Computed values

Formula & Space group & Case & experiment & Functional & Remark & Result \\
\hline
AlSb & - & neutral aluminum vacancy in a sheet, 36-atom cell & - & PBEsol & - & density of electronic states g(E) within roughly 0.4 eV on either side of the Fermi level 0.509 states/eV per atom \\
TiNbCo4 & F-43m & - & - & PBE+D2 & - & density of electronic states g(E) within roughly 0.4 eV on either side of the Fermi level 1.510 states/eV per atom; degree of spin polarisation around EF -12.13 %; highest spin moment of any atom 0.433 Bohr magnetons \\
Pd2SbHg & Fm-3m & - & - & revPBE & - & density of electronic states g(E) within roughly 0.4 eV on either side of the Fermi level 0.340 states/eV per atom \\
HgIn & R-3m & Sn substituting for In, under +2.4% of biaxial strain in the (0001) plane, 1 in 16 & - & r2SCAN+D3(BJ) & - & density of electronic states g(E) within roughly 0.4 eV on either side of the Fermi level 0.414 states/eV per atom \\
Tl2CrMnCl6 & P4/mmm & O substituting for Cl (next to 2 Cr), 16.7% O & - & PBEsol & - & density of electronic states g(E) within roughly 0.4 eV on either side of the Fermi level 0.259 states/eV per atom; degree of spin polarisation around EF 85.96 %; net spin magnetization integrated over the cell 7.997 Bohr magnetons; highest spin moment of any atom 3.963 Bohr magnetons \\
Co4Al3Fe & Im-3m & - & - & r2SCAN & - & density of electronic states g(E) within roughly 0.4 eV on either side of the Fermi level 0.369 states/eV per atom; degree of spin polarisation around EF 42.78 %; highest spin moment of any atom 2.853 Bohr magnetons \\
CaHgGeSb2 & P-6m2 & - & - & LDA & - & density of electronic states g(E) within roughly 0.4 eV on either side of the Fermi level 0.531 states/eV per atom \\
B2 CoSi & - & platinum-for-cobalt substitution, 12.5% Pt & - & LDA & - & density of electronic states g(E) within roughly 0.4 eV on either side of the Fermi level 0.809 states/eV per atom; degree of spin polarisation around EF -13.97 %; net spin magnetization integrated over the cell 1.434 Bohr magnetons; highest spin moment of any atom 0.229 Bohr magnetons \\
CoPtSi2 & Pmc21 & iron-for-cobalt substitution, 1 in 8 & - & r2SCAN & - & density of electronic states g(E) within roughly 0.4 eV on either side of the Fermi level 0.238 states/eV per atom \\
FePtNi6 & P4/mmm & neutral nickel vacancy (next to 4 Fe and 8 Ni), 32-atom cell & - & PBE & - & density of electronic states g(E) within roughly 0.4 eV on either side of the Fermi level 1.226 states/eV per atom; degree of spin polarisation around EF -51.13 %; net spin magnetization integrated over the cell 26.89 Bohr magnetons; highest spin moment of any atom 2.909 Bohr magnetons \\
K2Au8Sn3Ge & Fmm2 & - & - & PBE & - & density of electronic states g(E) within roughly 0.4 eV on either side of the Fermi level 0.339 states/eV per atom \\
rock-salt TaC & Fm-3m & - & - & PBEsol & doubtful & density of electronic states g(E) within roughly 0.4 eV on either side of the Fermi level 0.306 states/eV per atom \\
L12 Fe3Ge & - & - & ordered moment = 2.2 μB (for Fe, magnetization and Mossbauer spectroscopy) & PBEsol & - & density of electronic states g(E) within roughly 0.4 eV on either side of the Fermi level 0.875 states/eV per atom; degree of spin polarisation around EF -48.15 %; highest spin moment of any atom 2.107 Bohr magnetons \\
BaMg2PbSb & Pmm2 & - & - & PBEsol & - & density of electronic states g(E) within roughly 0.4 eV on either side of the Fermi level 0.217 states/eV per atom \\
Ag3AsO4 & P-43n & neutral interstitial xenon, 32-atom cell & - & r2SCAN & - & density of electronic states g(E) within roughly 0.4 eV on either side of the Fermi level 0.080 states/eV per atom \\
Ni4SiGe3 & Pm & - & - & r2SCAN & - & density of electronic states g(E) within roughly 0.4 eV on either side of the Fermi level 0.289 states/eV per atom \\
HfZrTaSe6 & - & Bi substituting for Se (next to 2 Ta and 1 Zr) in a sheet, 1 in 18 & - & r2SCAN & - & density of electronic states g(E) within roughly 0.4 eV on either side of the Fermi level 0.299 states/eV per atom \\
ordered Sn0.25Si0.25Ge0.5 & R3m & carbon-for-germanium substitution (next to 1 Si and 3 Sn), 6.25% C & - & PBEsol & - & density of electronic states g(E) within roughly 0.4 eV on either side of the Fermi level 0.101 states/eV per atom \\
Hf6C5 & C2/m & - & - & PBE & - & density of electronic states g(E) within roughly 0.4 eV on either side of the Fermi level 0.230 states/eV per atom; G_Hill 158.4 GPa; isotropic Young's modulus in the Voigt–Reuss–Hill (VRH) scheme 377.1 GPa; polycrystalline Poisson's ratio ν (Hill average) 0.191; polycrystalline longitudinal sound velocity 5.769 km/s; transverse wave speed cT in a polycrystalline solid 3.567 km/s \\
WTi4C5 & R-3m & sulfur-for-carbon substitution (site 2 of 3), 5% S & - & r2SCAN & - & density of electronic states g(E) within roughly 0.4 eV on either side of the Fermi level 0.273 states/eV per atom \\
Ta2NbWMo2 & Cmm2 & - & - & PBEsol & - & density of electronic states g(E) within roughly 0.4 eV on either side of the Fermi level 0.681 states/eV per atom \\
Ru7Rh3 & P-6m2 & - & - & PBE & - & density of electronic states g(E) within roughly 0.4 eV on either side of the Fermi level 1.002 states/eV per atom \\
NbWS4 & R3m & antimony-for-niobium substitution, 1 in 4 & - & vdW-DF-cx & - & density of electronic states g(E) within roughly 0.4 eV on either side of the Fermi level 0.244 states/eV per atom \\
VPtSi & F-43m & neutral vanadium vacancy, 24-atom cell & - & PBEsol & - & density of electronic states g(E) within roughly 0.4 eV on either side of the Fermi level 0.699 states/eV per atom; degree of spin polarisation around EF 44.44 %; net spin magnetization integrated over the cell 2.766 Bohr magnetons; highest spin moment of any atom 0.473 Bohr magnetons \\